DFT results

antiperovskite Ti3InN by PBEsol → a-axis lattice constant 4.151 angstrom, ρ 6.326 g/cc, mean nearest-neighbour (NN) spacing 2.247 angstrom, mean separation ⟨d⟩ between nitrogen and its 6 closest neighbors 2.075 angstrom; vs lab value: a = 4.19 Å (powder), density 6.15 g/cm³ (cubic, X-ray density)
tetragonal Mg2ScAu intermetallic in P4mm by r2SCAN → phonon-limited basal-plane resistivity at 300 K 17.41 μΩ·cm, e-ph resistivity at 300 K (I ∥ c) 16.71 μΩ·cm, dimensionless electron–phonon coupling λel-ph 0.324, electron mean free path (EMFP) at 300 K 8.638 nm